Computed values

| Formula | Space group | Case | Functional | Remark | Result | observed |
|---|---|---|---|---|---|---|
| Sn7Si | P-43m | - | GFN1-xTB (tight binding) | - | V/N 32.5 Å^3/atom | - |
| delta-WN | P-6m2, hexagonal | +1% isotropic strain within the (0001) plane | DFT-PBE | - | out-of-plane strain normal to (0001) -0.790 % | - |
| trigonal ordered AlSb0.5As0.5 | P3m1, trigonal | - | DFT-PBE | - | bulk modulus K 56 GPa | - |
| trigonal GeTi3O8 | P312, trigonal | -1.5% [0001] uniaxial strain | DFT-PBEsol | - | V/N 23.0 Å^3/atom | - |
| alpha-LiH2N | I-4 | -4.5% biaxial strain in the (110) plane | r2SCAN+D4 | - | average electron effective mass 0.56 m_e | - |
| h-BN | P63/mmc | +2% uniaxial strain along [11-20], other dimensions held | DFT (LDA) | - | average electron effective mass 0.51 m_e | - |
| tetragonal TaVS5 | I4mm, tetragonal | - | DFT-PBEsol | - | ΔEf -0.42 eV per atom | - |
| monoclinic RuIrGeSi | P2_1, monoclinic | - | BLYP | - | mean density of states in a window of roughly ±0.2 eV centred on EF 0.811 states/eV per atom | - |
| tetragonal MnCo3 | P4/mmm, tetragonal | -1% isotropic strain within the (001) plane | MACE-MPA-0 (machine-learned potential) | - | ΔE vs. the undeformed cell 0.853 meV per atom; avg. in-plane stress (+ = tension) -1.116 GPa | - |
| AlN | F-43m | +1% biaxial strain in the (111) plane | vdW-DF-C09 | - | V/N 10.8 Å^3/atom | unstrained AlN (P63mc): volume 10.43 Å³/atom (diffraction) |
| orthorhombic ordered W0.5Mo0.5O3 | Pmm2, orthorhombic | -1.5% isotropic strain within the (001) plane | SevenNet-0 (machine-learned potential) | - | V/N 14.4 Å^3/atom | - |
| rhombohedral MgScAlO4 | R3m, rhombohedral | - | PBEsol0 | - | theoretical lowest direct bandgap 6.699 eV | - |
| monoclinic Ba2VOF6 | Cc, monoclinic | - | PBE+U | - | ΔEf -3.72 eV per atom | - |
| tetragonal NaScW2O8 | I-4, tetragonal | - | DFT-r2SCAN | - | average electron effective mass 2.18 m_e | - |
| monoclinic SnPtS4 | P2/m, monoclinic | - | DFT-PBEsol | - | average electron effective mass 0.46 m_e | - |
| orthorhombic Co3Ag3Ga2 | Pmmm, orthorhombic | - | DFT-PBE | - | ΔEf 0.15 eV per atom | - |
| MnBi2Te4 | - | isolated sheet, ε_biax = +2% in plane | DFT-PBE | - | average nearest-neighbor distance 3.023 angstrom; geometric thickness (center to center of the outermost atoms) 10.67 angstrom; shortest Mn–neighbor distance in the first coordination shell 2.962 angstrom; distance from Mn to its farthest first-shell neighbor 2.962 angstrom | - |
| hexagonal WTiO4 | P-6m2, hexagonal | - | PBE+U | doubtful | mean density of states in a window of roughly ±0.2 eV centred on EF 0.134 states/eV per atom | - |
| tetragonal ordered Mg0.5Hg0.5S | P4/mmm, tetragonal | - | PET-MAD-S 1.6 (machine-learned potential) | - | V/N 19.7 Å^3/atom | - |
| rhombohedral NbWAl10 | R-3, rhombohedral | - | DFT-PBEsol | - | V/N 15.6 Å^3/atom | - |
| Al6N3P2As | P3m1 | on the lattice of Ga6N3P2As | DFT (LDA) | - | mean density of states in a window of roughly ±0.4 eV centred on EF 0.065 states/eV per atom | - |
| hexagonal ordered W0.5Mo0.5S2 | P-6m2, hexagonal | +0.5% isotropic strain within the (0001) plane | DFT-PBE | - | average electron effective mass 0.58 m_e | - |
| AgGaSSe | Cm | on the lattice of InGaSSe | PBE+D3(BJ) | - | average nearest-neighbor distance 2.419 angstrom; Ag-site bond length averaged over the 4 nearest neighbours 2.673 angstrom | - |
| hexagonal Lu2GaScSe6 | P-6m2, hexagonal | - | MACE-MPA-0 (machine-learned potential) | - | Voigt–Reuss–Hill shear modulus 19.02 GPa; E_Hill 51.38 GPa; elastic modulus C11 79.99 GPa; elastic modulus C12 56.36 GPa; elastic modulus C13 40.87 GPa; elastic modulus C33 80.42 GPa | - |